According to MS2, Cu₃S₂Se₂Ta [Cmm2] (+2% biaxial strain in the (001) plane) has a calculated band gap of 1.72 eV.
According to rev-vdW-DF2, S₃SeTi₂ [P3m1] (-0.75% biaxial strain in the (0001) plane) has a calculated band gap of 0.00 eV.
According to HSE06@PBE, SiO2 [Ima2] (+0.8% biaxial strain in the (001) plane) has a calculated band gap of 7.42 eV. In the lab, unstrained SiO2 (phase not stated) shows a band gap of 9.0 eV (indirect).
According to DFT (LDA), W2SSe3 [P3m1] has a calculated band gap of 0.75 eV.
According to DFT (r2SCAN), In3Al3N5P [P3m1] (+2.4% biaxial strain in the (0001) plane) has a calculated band gap of 0.00 eV.
According to DFT-PBEsol, YB2C2 [P4/mbm] has a calculated band gap of 0.00 eV. Experiment gives YB2C2 (P4/mbm) a band gap of 0 eV (a metal, no gap).
At the PBE+U level, SrAl2PbO6 [I-42m] (remark: doubtful: the gap is so narrow that the bands may be crossed or inverted) shows a calculated band gap of 0.02 eV.
At the HSE06@PBE level, demicheleite-(Br) (BiBrS) shows a calculated band gap of 2.57 eV. In the lab, BiBrS (Pnma) shows a band gap of 1.95 eV (experimental value quoted from Springer Materials).